Calculations on Mg4ZnSSe4 (space group R3m) with MACE-MPA-0 (machine-learned potential) yield an E_form of -1.2 eV atom⁻¹.
With DFT (PBEsol), we obtain for BaMgAsBr (space group P4/nmm) a bulk modulus B_0 of 34 GPa.
With DFT (PBEsol), we obtain for Lu2TaBiO8 (space group C2) (remark: without LO-TO splitting) a maximum zone-center phonon frequency (no LO-TO splitting) of 772 1/cm.
Calculations on Pb4GeSe3Te2 (space group R3m) with HSE06 hybrid DFT (remark: doubtful: the cells may differ in a second way, such as a distortion that only some of them made, so their differences needn't come from the stated change) yield a theoretical lowest direct bandgap of 0.605 eV.
As measured, LaCuGa3 (I4mm) has a volume of 19.17 Å³/atom (293 K, diffraction). Calculations on LaCuGa3 (space group Fmm2) with r2SCAN meta-GGA yield a V/N of 19 Å3/atom.
Calculations on TaNb2Hg6In3 (space group Cmmm) with r2SCAN meta-GGA yield a V/N of 23 Å3/atom.
With r2SCAN meta-GGA, we obtain for LaRu2Zn3 (space group P6/mmm) a V/N of 17 Å3/atom.
Calculations on ZrMoAl6 (space group P4/mmm) with RPA@PBEsol (remark: doubtful: it includes the strain energy of another functional's geometry) yield an E_form of -0.4 eV atom⁻¹.
Calculations on Ti3WCN (space group Imm2) with DFT (PBEsol) yield a V/N of 13 Å3/atom.
Measurements on ZrN (Fm-3m) find a volume of 11.99 Å³/atom (diffraction). Calculations on ZrN (space group P-62m) with DFT (PBEsol) yield a V/N of 13 Å3/atom.
Calculations on RbLiCdF6 (space group P312) with WC yield an E_form of -2.0 eV atom⁻¹.
Measurements on AgAlS2 (P3m1) find a volume of 18.14 Å³/atom (diffraction). With PBEsol+D3, we obtain for AgAlS2 (space group R-3m) a V/N of 19 Å3/atom.
As measured, unstrained SrHfO3 (cubic perovskite, Pm-3m) has a band gap of 6.1 eV. With GW (G0W0@HSE06), we obtain for SrHfO3 (space group Cmcm) (on the lattice of SrPtO3) a theoretical E_gap of 5.0 eV.
With HSEsol, we obtain for TaTi3Si2Ge2 (space group Pmmm) a theoretical E_gap of 0.0 eV.
With BEEF-vdW, we obtain for YGa2Ge2 (space group I4/mmm) a DOS near E_F (about ±0.2 eV) of 0.356 states/eV per atom.
Calculations on Cd4HgSeTe4 (space group I-4) with r²SCAN+rVV10 (remark: doubtful: it includes the strain energy of another functional's geometry) yield an E_form of -0.5 eV atom⁻¹.
With PET-OMat-S (machine-learned potential), we obtain for B4PAs2Sb (space group Pmm2) (remark: without LO-TO splitting) a maximum zone-center phonon frequency (no LO-TO splitting) of 709 1/cm.
Calculations on gamma-Si3N4 (sheared by +3.6% between the [001] and [110] axes) with r2SCAN meta-GGA yield an elastic strain energy of 11.99 meV per atom and a shear stress component of 12.93 GPa.
Calculations on CsPbInCl6 (space group P312) (uniaxial strain ε = -2.4% along [11-20]) with AM05 yield a theoretical E_gap of 3.4 eV.
With r2SCAN meta-GGA, we obtain for AlIn3N2PAs (space group P1) an average bond length from Al to its 2 closest atoms of 1.893 Å.
Calculations on Ag3Cd2BiO6 (space group C2/m) (under biaxial strain of -3% in the (010) plane) with MACE-MPA-0 (machine-learned potential) yield a softest optical mode frequency at q = 0 (negative if unstable) of 28.30 1/cm.
With r2SCAN meta-GGA, we obtain for Ti4Ta4SiGe3 (space group Amm2) (under biaxial strain of -1.2% in the (100) plane) a theoretical E_gap of 0.0 eV.
When PbTe (Fm-3m) is measured, the highest zone-centre phonon is 31.46 cm⁻¹ (rocksalt, 296 K, inelastic neutron scattering). With DFT-LDA, we obtain for rock-salt PbTe (space group Fm-3m) (remark: without LO-TO splitting) a maximum zone-center phonon frequency (no LO-TO splitting) of 53 1/cm.
With DFT-LDA, we obtain for KO8 (space group I4mm) a V/N of 14 Å3/atom.
With DFT (PBEsol), we obtain for CsBi2F7 (space group Cmmm) (pressure: 2.5 GPa) a V/N of 19 Å3/atom.
Calculations on HfFe2Pd9 (space group P-3m1) with optPBE-vdW (remark: not the ground state) yield a V/N of 15 Å3/atom.
With DFT (PBEsol), we obtain for Ba4GeP (space group P4/mmm) (sheared by +3.6% between the [110] and [001] axes) (remark: without LO-TO splitting) a maximum zone-center phonon frequency (no LO-TO splitting) of 191 1/cm.
Calculations on Hg4Cu (space group I4/mmm) with optB88-vdW (remark: doubtful: it relaxed to a cell whose proportions differ from the given one's by over 8%) yield a DOS near E_F (about ±0.2 eV) of 0.286 states/eV per atom.
Calculations on Ta3NbCo4Ge4 (space group P-43m) (uniaxial strain ε = +0.5% along [110]) with DFT (PBEsol) (remark: without LO-TO splitting) yield a maximum zone-center phonon frequency (no LO-TO splitting) of 318 1/cm.
With DFT (PBEsol), we obtain for TlHIBr (space group Ima2) an ε_∞ (isotropic average) of 5.338 and a mean long-wavelength refractive index of 2.311.
Calculations on KCaBN2 (space group I-4m2) with DFT-LDA yield an E_form of -0.9 eV atom⁻¹.
With HSE06 hybrid DFT, we obtain for MoZnInF6 (space group P312) a maximum site-projected spin moment of 2.008 μ_B.